Calculated properties

Compound	Space group	Case	experiment	Theory	Result
PtSrNH7	No. 36	-	-	a learned potential, on a structure that the potential relaxed and DFT didn't	equilibrium volume V0 from ML force field relaxation only (no DFT relaxation) 10.44 A^3/atom; E_f (MLIP energy and geometry, not DFT-relaxed) -0.404 eV per atom; energy relative to competing phases from a machine-learning potential, on a geometry optimized with the potential but not with DFT 46 meV per atom
Te2Se	No. 18	(001) surface plane	-	r2SCAN	ionization energy 5.36 eV
Al7Sr4Si16	No. 218	-	-	r2SCAN	shear modulus G 39 GPa; Young modulus 100 GPa
V2ZnMg2O8	No. 82	temperature: 300	-	HSE06	phonon thermal conductivity in the direction of highest conductivity at 300 K from HSE06 Boltzmann transport calculations 1.50 W/mK; mean lattice contribution to the thermal conductivity at 300 K with all elements monoisotopic (Boltzmann equation, HSE06) 1.31 W/mK; HSE06-BTE ratio of four-phonon to total scattering for heat-conducting modes at T = 300 K 18.1 %; HSE06 BTE mean free path Λ50 at 50% thermal conductivity accumulation at 300 K 1.7 nm; lattice thermal conductivity κa at 300 K (Boltzmann transport, HSE06 hybrid functional) 1.50 W/mK; κL along b at 300 K (BTE, HSE06) 1.50 W/mK
ScSbTe3	R-3	(01-12) surface	-	r²SCAN+D4	E_surf 0.30 J/m²
HfNi3Y4O14	No. 166	-	-	r²SCAN+U	density ρ 6.26 g/cc; energy above the convex hull of competing phases 65 meV per atom
Li4C3	No. 12	-	-	r²SCAN+rVV10	density ρ 1.57 g/cc; energy above the convex hull of competing phases 6 meV per atom; cohesive energy per atom 4.32 eV per atom
ordered In0.5Ga0.5Te	No. 160	temperature: 600, bands: hse06, doping: 19	-	Boltzmann transport at a constant relaxation time (r²SCAN's bands fitted to HSE06's, with spin-orbit coupling)	thermopower at n = 10¹⁹ cm⁻³ and T = 600 K within the constant scattering time approximation -402 μV/K; transport effective mass at an electron density of 10¹⁹ cm⁻³ and 600 K 0.30 mₑ; Fermi surface complexity factor at an electron concentration of 10¹⁹ cm⁻³ and 600 K 7.3; maximum n-type power factor at 600 K (τ = 10 fs) 50.0 μW/(cm K²); n-type PF_max (best axis, 600 K, τ = 10 fs) 61.3 μW/(cm K²); thermoelectric power factor (PF) anisotropy ratio, best/worst axis, with electron doping optimized for the best axis (T = 600 K) 2.2
InTi2B2	No. 187	-	-	isotropic Eliashberg theory in r²SCAN	isotropic Eliashberg Tc 0.0 K
rhombohedral Cr2S3	R-3	-	band gap = 0.98 eV (powder, UV-Vis absorption)	HSE06	computed minimum direct band gap 1.40 eV
Ge13Te10S3	No. 146	temperature: 300, bands: hse06, carriers: holes, doping: 19	-	AMSET without the carriers' screening of phonons (r²SCAN's bands fitted to HSE06's, with spin-orbit coupling)	relative contribution of polar optical phonons to hole scattering in the pure crystal at 300 K 66 %; inverse hole lifetime due to polar phonons in the impurity-free crystal at 300 K 25.7 per ps; AMSET electrical conductivity at 300 K for a hole concentration of 10¹⁹ cm⁻³ 207 S/cm; S (AMSET, p = 10¹⁹ cm⁻³, T = 300 K) 305 μV/K
PtPd2P4S2	No. 14	-	-	r²SCAN+rVV10	density ρ 6.21 g/cc; energy above the convex hull of competing phases 51 meV per atom; cohesive energy per atom 4.48 eV per atom